At the DFT (PBE) level, trigonal Bi$_{2}$O$_{3}$ (P$\bar{3}$m1, #164) (3 GPa) (remark: without LO-TO splitting) shows a maximum zone-center phonon frequency (no LO-TO splitting) of 415 cm⁻¹.
At the GFN1-xTB (tight binding) level, a 2D form of Si (remark: without LO-TO splitting) shows a maximum zone-center phonon frequency (no LO-TO splitting) of 584 cm⁻¹.
According to MACE-MPA-0 (machine-learned potential), CsLiTe2 (P63/mmc) (remark: without LO-TO splitting) has a maximum zone-center phonon frequency (no LO-TO splitting) of 203 cm⁻¹.
According to DFT (PBE), WMoO6 (P4mm) (remark: without LO-TO splitting) has a maximum zone-center phonon frequency (no LO-TO splitting) of 985 cm⁻¹.
At the DFT (PBEsol) level, AlGaN2 (P4/mmm) (+0.5% uniaxial strain along [110]) (remark: without LO-TO splitting) shows a maximum zone-center phonon frequency (no LO-TO splitting) of 643 cm⁻¹.
At the DFT (PBEsol) level, WC-type CV (remark: without LO-TO splitting) shows a maximum zone-center phonon frequency (no LO-TO splitting) of 546 cm⁻¹.
At the GFN1-xTB (tight binding) level, orthorhombic ordered Sn$_{0.25}$Si$_{0.75}$ (Fmm2, #42) (+1.5% equibiaxial strain in (010), other strain components zero) (remark: without LO-TO splitting) shows a maximum zone-center phonon frequency (no LO-TO splitting) of 444 cm⁻¹.
At the DFT (PBEsol) level, hexagonal GaP (P6$_{3}$mc, #186) (fixed GaAs cell) (remark: without LO-TO splitting) shows a maximum zone-center phonon frequency (no LO-TO splitting) of 312 cm⁻¹. Measurements on unstrained GaP (F-43m) find a highest zone-centre phonon of 364.2 cm⁻¹ (far-infrared ellipsometry).